DFT results

Crystal & Symmetry & Case & lab value & Functional & Remark & Result \\
\hline
orthorhombic Mg$_{2}$Cd$_{2}$HgS$_{5}$ & Imm2 & - & - & PBEsol & - & calculated energy band gap 1.44 eV \\
monoclinic Cu$_{2}$NiSiO$_{4}$ & P2/m & +0.8% uniaxial strain along [001] & - & MACE-MPA-0 (machine-learned potential) & - & lowest optical-branch frequency at the BZ center (negative for an imaginary mode) 98.76 cm⁻¹ \\
hexagonal Pt$_{2}$Te & P6$_{3}$/mmc & - & - & PBEsol & - & volume per atom 19.2 Å^3/atom \\
tetragonal Pt$_{2}$CuIn & I4/mmm & - & - & LDA (VWN) & - & calculated energy band gap 0.00 eV \\
trigonal Cs$_{3}$F$_{2}$Br & P-3m1 & -4.5% biaxial strain in the (10-10) plane, other dimensions held & - & HSE06 & - & calculated smallest direct gap 5.742 eV \\
La2Pd3 & Immm & - & - & PBEsol & - & volume per atom 21.7 Å^3/atom \\
SrCaSc2As2O2 & Pm & - & - & r²SCAN & - & volume per atom 21.7 Å^3/atom \\
tetragonal TiIn$_{3}$ & I4/mmm & - & - & WC & without LO-TO splitting & highest optical phonon frequency at Γ 197 cm⁻¹ \\
hexagonal HfPtGe & P6$_{3}$mc & - & - & PET-MAD-S 1.6 (machine-learned potential) & without LO-TO splitting & highest optical phonon frequency at Γ 215 cm⁻¹ \\
orthorhombic Ba$_{2}$SrCaSe$_{4}$ & Cmmm & - & - & PBEsol0+SOC & - & ω$_{max}$(Γ) of the simulation cell 177.1 cm⁻¹; ΔH$_{mix}$ relative to Ba$_{3}$CaSe$_{4}$ (Cmmm) and Sr$_{3}$CaSe$_{4}$ (Cmmm) 33.45 meV/atom \\
cubic YPdLi$_{4}$ & F-43m & - & - & r²SCAN & - & calculated density 3.557 g/cm³; mean NN distance 2.750 Å; a 7.469 Å; mean bond length between the Li site and its 6 nearest neighbours 2.641 Å \\
tetragonal Co$_{4}$Rh & I4/m & - & - & HSE06 & - & magnetic moment 1.76 μB/atom \\
trigonal lithium hexafluorobismuthate (LiBiF$_{6}$) & P312 & - & - & PBEsol & - & calculated density 5.129 g/cm³; mean NN distance 2.022 Å; a 5.057 Å; c lattice constant 4.822 Å \\
K2SnBr4 & C2/m & - & - & optPBE-vdW & doubtful: it relaxed to a cell whose proportions differ from the given one's by over 8% & volume per atom 35.2 Å^3/atom \\
Ti3Ru & Immm & -1% biaxial strain in the (001) plane & - & r2SCAN+SOC & - & calculated energy band gap 0.00 eV \\
calcium titanate-type magnesium aluminum oxide & - & - & MgAl2O4 (Fd-3m): refractive index 1.718 (powder, at 589 nm, grain immersion) & HSE06+BSE & - & n(589 nm) with excitonic effects 1.792 \\
tetragonal Ca$_{2}$ZnY & P4mm & - & - & TPSS & - & volume per atom 31.0 Å^3/atom \\
BeHg2Zn2Se5 & I-4m2 & +1.2% uniaxial strain along [100] & - & PBEsol & without LO-TO splitting & highest optical phonon frequency at Γ 463 cm⁻¹ \\
monoclinic In$_{2}$BiSbS$_{2}$ & Cm & - & - & HSE06+D3(BJ) & - & ΔH$_{mix}$ relative to InSbS (C2/m) and InBiS (C2/m) 0.986 meV/atom \\
orthorhombic PbSn$_{3}$Te$_{4}$ & Cmmm & - & - & SG4 & - & E$_{f}$ -0.32 eV per atom \\
GaAl2PAs2 & I-4m2 & +2% uniaxial strain along [001] & - & PBEsol & - & volume per atom 22.1 Å^3/atom \\
rhombohedral ScAlN$_{2}$ & R-3m & at 8 GPa & - & HSE06+BSE & - & n(589 nm) with excitonic effects 2.837 \\
NiAs-type BaO & P63/mmc & started as P63/mmc & BaO (rock salt, Fm-3m): Debye temperature 297 K (296 K, from elastic constants, Hill average of single-crystal constants) & PET-OMAD-S (machine-learned potential) & - & Debye temperature (elastic) 258.7 K \\
tetragonal AgMn$_{2}$GaTe$_{4}$ & I-42m & - & - & PBEsol+DMFT & not the ground state & maximum long-time d-shell magnetic moment in the paramagnetic phase 4.804 μB; maximum short-time (τ = 0) d-shell moment 4.825 μB \\
cubic Ca$_{2}$AuAs & Fm-3m & - & - & PET-OMAD-S (machine-learned potential) & - & E$_{f}$ -0.96 eV per atom \\
hexagonal LaPd$_{2}$Ga & P6$_{3}$/mmc & - & - & MACE-MPA-0 (machine-learned potential) & - & elastic constant C$_{44}$ 28.64 GPa; Poisson's ratio (Voigt–Reuss–Hill average) 0.316; isotropic aggregate V$_{P}$ 3.694 km/s; transverse sound velocity v$_{t}$ of the polycrystalline aggregate 1.915 km/s; Debye temperature (elastic) 231.0 K \\
rhombohedral CuGeAsTe & R3m & - & - & HSE12s & - & calculated energy band gap 0.00 eV \\
trigonal NiCuSb$_{2}$ & P-3m1 & +2% biaxial strain in the (11-20) plane, other dimensions held & - & HSE06 & - & lowest optical-branch frequency at the BZ center (negative for an imaginary mode) 96.19 cm⁻¹ \\
SiAsS & P-1 & +2.4% uniaxial strain along [100] & - & vdW-DF3-opt1 & - & lowest optical-branch frequency at the BZ center (negative for an imaginary mode) 105.0 cm⁻¹ \\
trigonal Ca$_{2}$Ga$_{2}$S$_{5}$ & P-3m1 & - & - & BEEF-vdW & - & hole conductivity effective mass (directional harmonic mean) 0.769 m₀ \\
cubic TiTaNbIr & F-43m & -1.5% biaxial strain in the (001) plane & - & r2SCAN+SOC & - & N(E) within ~0.2 eV of E$_{F}$ 0.698 states/eV per atom; mean carrier speed at the Fermi energy 3.675 10⁵ m/s; E$_{strained}$ − E$_{unstrained}$ 8.518 meV/atom; direction-averaged in-plane stress σ$_{ip}$ (positive for tension) -5.758 GPa \\
tetragonal HfTaSi$_{2}$ & P4/mmm & on the lattice of HfTaAl2 & - & OFR2 & doubtful & mean carrier speed at the Fermi energy 5.055 10⁵ m/s \\